compound	space group	functional	remark	result	measured
chalcopyrite copper indium selenide	-	BEEF-vdW	-	formation energy -0.4 eV per atom	formation enthalpy -200 kJ/mol
CsGdHgSe3	Cmcm	r2SCAN0	-	formation energy -1.5 eV per atom	-
alpha-caesium chloride	Pm-3m	r2SCAN0	-	computed least direct gap 7.72 eV	band gap 8.3 eV (CsCl type, mostly low-temperature values)
Na2Ti2Sb2O	I4/mmm	HSE06	-	spin moment of Ti 0.73 μB	-
OsSb2	Pnnm	HSE06+D3	-	volume 20 Å³ per atom	volume 21.26 Å³/atom (diffraction)
1T-titanium(IV) selenide	P-3m1	revPBE	it relaxed far from the starting structure; from a calculation that gave no moduli	elastic constant C11 64.9 GPa; elastic constant C12 13.4 GPa; elastic constant C13 0.1 GPa; elastic constant C33 0.3 GPa; elastic constant C44 0.0 GPa; elastic constant C66 25.8 GPa	C11 120 GPa (trigonal, single crystal, inelastic neutron scattering), C12 42 GPa, C33 39 GPa (trigonal, single crystal, inelastic neutron scattering), C44 14.3 GPa (trigonal, single crystal, inelastic neutron scattering), C66 39 GPa (trigonal, single crystal, inelastic neutron scattering)
monazite neodymium(III) phosphate	-	vdW-DF3-opt2	-	formation energy -3.2 eV per atom	formation enthalpy -1965 kJ/mol (monazite, powder, 298.15 K, high temperature drop solution calorimetry)
hexagonal Sc3In	-	vdW-DF3-opt2	-	longitudinal speed of sound 5.13 km/s; transverse speed of sound 2.96 km/s; Debye temperature 346 K	Debye temperature 343 K (from elastic constants, sound velocity)
DyNiSb	F-43m	r2SCAN+D3	-	volume 21 Å³ per atom	volume 20.92 Å³/atom (diffraction)
tetraboron carbide	Cm	r2SCAN-L	-	computed least direct gap 3.30 eV	B4C (R-3m): band gap 2.09 eV (optical measurements)
chalcopyrite silver indium ditelluride	-	MS2	-	lattice constant a 6.446 Å; lattice constant c 12.767 Å	a = 6.419, c = 12.58 Å (chalcopyrite)
YGa	Cmcm	SCAN	-	formation energy -0.8 eV per atom	formation enthalpy -140 kJ/mol, or -0.74 eV/atom (powder, high-temperature direct synthesis calorimetry)
α-beryllium dichloride	Ibam	r2SCAN-L	-	volume 23 Å³ per atom	volume 22.58 Å³/atom (diffraction)
body-centered tetragonal niobium(IV) oxide	I41/a	optB86b-vdW	-	formation energy -2.7 eV per atom	formation enthalpy -795.7 kJ/mol (298 K)
bixbyite scandium(III) oxide	-	r2SCAN+D3	of the electrons alone, at long wavelengths	refractive index 2.06; birefringence 0.000	refractive index 1.91
dinickel orthosilicate spinel	-	HSEsol	-	computed band gap 4.8 eV	-
langasite-type calcium tantalum gallium silicate	-	r2SCAN+D3	-	volume 12 Å³ per atom	volume 12.35 Å³/atom (diffraction)
cubic perovskite rubidium trifluoromanganate	-	r2SCAN+D3, with HSE06's ε∞	-	static dielectric constant 8	static permittivity 7.1 (single crystal, infrared reflectivity at room temperature)
spinel ZnGa2O4	Fd-3m	HSE06	-	bulk modulus 196 GPa	bulk modulus 233 GPa (spinel)
Na3As-type trisodium antimonide	-	r2SCAN-L	-	formation energy -0.6 eV per atom	formation enthalpy -0.52 eV/atom
ferrous orthotitanate	Imma	PBE	-	lattice constant a 5.865 Å; lattice constant b 6.025 Å; lattice constant c 8.570 Å	-
magnesium thioindate	Imma	vdW-DF3-opt2	-	lattice constant a 7.665 Å; lattice constant b 7.586 Å; lattice constant c 10.734 Å	-
orthorhombic CuGeO3	Pmma	PBE	in its own antiferromagnetic order	magnetic moment 0.0 μB per atom	-
weissbergite (TlSbS2)	P-1	HSE06, corrected for spin-orbit coupling	-	computed least direct gap 2.15 eV	smallest direct gap 1.69 eV (300 K, reflectivity)
AlB2-type tantalum diboride	P6/mmm	BEEF-vdW	-	formation energy -0.7 eV per atom	formation enthalpy -209.2 kJ/mol (hexagonal, 298 K)
AgNbO3	Pbcm	r2SCAN	-	cohesive energy 5.63 eV per atom	-
CsOs2O6	Fd-3m	HSE06, corrected for spin-orbit coupling	-	formation energy -1.1 eV per atom	-
hexagonal Laves phase TaFe2	-	r2SCAN	-	lattice constant a 4.863 Å; lattice constant c 7.907 Å	a = 4.8, c = 7.84 Å (MgZn2 type (C14))
Tl4Ta2S11	P-1	rev-vdW-DF2	-	formation energy -0.6 eV per atom	-
Ba2HgS5	Pnma	RPBE	-	lattice constant a 12.400 Å; lattice constant b 9.042 Å; lattice constant c 8.697 Å	a = 12.19, b = 8.677, c = 8.371 Å (293 K, diffraction, on the paper's own axes)
C14 TiCr2	-	LDA	-	isotropic shear modulus 73.4 GPa; isotropic Young's modulus 199 GPa; isotropic Poisson's ratio 0.355; elastic constant C11 351 GPa; elastic constant C12 166 GPa; elastic constant C13 174 GPa	-
indium(II) telluride	Fm-3m	PBEsol	the same as its TO mode, since it is a metal in this method	LO phonon at Γ 89.7 cm⁻¹	-